Simulation summary

PBE+U run on LiMnOF3 [P21] finished: average volume per atom = 11 Å3/atom
DFT (PBE) run on Hf2SnS3Se3, sheet, +1.5% biaxial strain in its plane finished: ionisation energy = 6.1 eV
DFT (PBEsol) run on MgZnPI [P3m1] finished: single-crystal elastic constant C13 = 10.90 GPa, single-crystal elastic constant C33 = 42.22 GPa, single-crystal elastic constant C44 = 6.48 GPa, polycrystalline Poisson's ratio ν (Hill average) = 0.337, longitudinal sound speed in the polycrystalline material = 3.519 km s⁻¹, polycrystalline transverse sound velocity = 1.744 km s⁻¹
rev-vdW-DF2 run on SbBN2 [P3m1] finished: density = 4.954 g/cc, mean NN distance = 1.847 Å, lattice parameter a = 2.859 Å, average Sb-site bond length (first coordination sphere) = 2.160 Å
DFT (PBEsol) run on CuTiO2 [R3m] finished: average DOS within approximately ±0.2 eV of the Fermi level = 0.475 states/eV per atom, average v_F = 3.193 10⁵ m/s
DFT-LDA run on ordered Ge0.375Si0.625 [Cm] finished: theoretical lowest direct band-gap energy E_dir = 0.717 eV
DFT (PBEsol) run on LiRuIn2 [Fm-3m] finished: average DOS within approximately ±0.2 eV of the Fermi level = 0.491 states/eV per atom, average v_F = 6.479 10⁵ m/s, free-carrier plasma energy averaged over all directions = 6.016 eV, bulk resistivity × MFP, directional mean = 9.734 10⁻¹⁶ Ω m²
SCAN run on ordered Hf0.25Zr0.5Ti0.25Si [Pmm2], external pressure of 9 GPa finished: average DOS within approximately ±0.2 eV of the Fermi level = 0.428 states/eV per atom
DFT-LDA run on Hf2ZrNb3N6 [P3m1], +1% biaxial strain in the (0001) plane finished: lattice parameter a = 3.163 Å, cell length c = 15.12 Å, density = 10.28 g/cc, mean NN distance = 2.207 Å, shortest bond length from Hf to its first coordination sphere = 2.207 Å, maximum first-shell bond length around hafnium = 2.226 Å
GFN1-xTB (tight binding) run on PtSe [P63/mmc] finished: average DOS within approximately ±0.2 eV of the Fermi level = 0.795 states/eV per atom, average v_F = 4.670 10⁵ m/s, ΔE relative to P42/m = 49.53 meV/atom
SevenNet-l3i5 (machine-learned potential) run on ordered K0.5Na0.5TaO3 [P4/mmm] (remark: without LO-TO splitting) finished: maximum zone-center phonon frequency (no LO-TO splitting) = 836 1/cm
PBE+U run on GdPr2Ga12 [Immm] finished: formation enthalpy = -0.4 eV atom⁻¹
DFT (PBEsol) run on PdTe2 [P-3m1], -3% biaxial strain in the (0001) plane, other dimensions held finished: average DOS within approximately ±0.2 eV of the Fermi level = 0.470 states/eV per atom, ΔE vs. the undeformed cell = 26.23 meV/atom, average in-plane stress (tensile positive) = -6.271 GPa
HSE06@PBE run on NbW2ReS8 [Pmm2] finished: theoretical lowest direct band-gap energy E_dir = 1.742 eV
DFT (PBEsol) run on wurtzite ZnTe [P63mc] finished: theoretical E_g = 1.3 eV; vs measured: ZnTe (P63mc): band gap = 2.3 eV (nanostructure, micro-photoluminescence of single nanowires at room temperature)
MACE-MPA-0 (machine-learned potential) run on Cu3HgC [Pm-3m], biaxially strained by +2.4% in the (001) plane finished: lowest zone-centre optic mode frequency (negative when imaginary) = 75.63 1/cm
DFT (PBE) run on ZrCuSi2 [P4/nmm] finished: average volume per atom = 16 Å3/atom
GW (G0W0@PBE) run on Mg3SSeTe [P3m1] finished: theoretical E_g = 2.6 eV
MACE-MPA-0 (machine-learned potential) run on TlAsGe2N4 [I-4] finished: average volume per atom = 14 Å3/atom
DFT (r2SCAN) run on ScBa2NbO6 [P4/mmm] finished: formation enthalpy = -3.4 eV atom⁻¹
rev-vdW-DF2 run on gallium mononitride (GaN) [P-6m2] finished: average volume per atom = 14 Å3/atom; vs measured: GaN (P63mc): volume = 11.52 Å³/atom (diffraction)
DFT (PBEsol) run on beta-molybdenum digermanide, biaxially strained by -0.5% in the (001) plane finished: average DOS within approximately ±0.2 eV of the Fermi level = 0.241 states/eV per atom, average v_F = 4.053 10⁵ m/s, ΔE vs. the undeformed cell = 1.046 meV/atom, average in-plane stress (tensile positive) = -2.087 GPa
MACE-MPA-0 (machine-learned potential) run on AuHgPb8 [C222], +1.5% biaxial strain in the (010) plane finished: ΔE vs. the undeformed cell = 0.597 meV/atom, average in-plane stress (tensile positive) = 0.209 GPa
DFT (PBEsol) run on L11 NiCu (remark: doubtful) finished: average DOS within approximately ±0.2 eV of the Fermi level = 0.839 states/eV per atom, spin polarisation in the vicinity of the Fermi level = -23.68 %, largest atomic spin magnetic moment = 0.183 μB, bulk resistivity × MFP, directional mean = 7.463 10⁻¹⁶ Ω m², ρλ figure of merit for basal-plane transport = 6.420 10⁻¹⁶ Ω m²
DFT (PBEsol) run on ordered Hf0.5Zr0.5Se3, 2D slab, strained +3% along both in-plane axes finished: mean NN distance = 2.552 Å, thickness between the outermost atoms = 6.003 Å, shortest bond length from Zr to its first coordination sphere = 2.737 Å, maximum first-shell bond length around zirconium = 2.905 Å
DFT (PBEsol) run on strontium zirconium oxide (SrZrO3) [Pnma], -3% strain along [010], no Poisson relaxation finished: electron effective mass m* = 0.67 m₀
rSCAN run on Fe5CdO8 [F-43m] finished: magnetization M = 1.0 μ_B/atom
DFT (PBEsol) run on LiSi2 [I4/mcm] finished: average DOS within approximately ±0.2 eV of the Fermi level = 0.322 states/eV per atom
CHGNet 0.3.0 (machine-learned potential) run on AgSn2 [Fm-3m] finished: average volume per atom = 27 Å3/atom
MACE-MPA-0 (machine-learned potential) run on Ba3ZrSn2O9 [P4/mmm] finished: single-crystal elastic constant C44 = 78.68 GPa, polycrystalline Poisson's ratio ν (Hill average) = 0.250, longitudinal sound speed in the polycrystalline material = 6.136 km s⁻¹, polycrystalline transverse sound velocity = 3.543 km s⁻¹, θ_D from elastic constants = 475.6 K
PET-OMAD-S (machine-learned potential) run on ordered InCaAs0.5Sb0.5 [P4mm] finished: single-crystal elastic constant C44 = 15.48 GPa, polycrystalline Poisson's ratio ν (Hill average) = 0.248, longitudinal sound speed in the polycrystalline material = 3.556 km s⁻¹, polycrystalline transverse sound velocity = 2.059 km s⁻¹, θ_D from elastic constants = 224.4 K
DFT (PBEsol) run on ordered Ga1.5Al0.5O3 [R3], ε_[1-100] = -2.4%, uniaxial finished: average volume per atom = 9 Å3/atom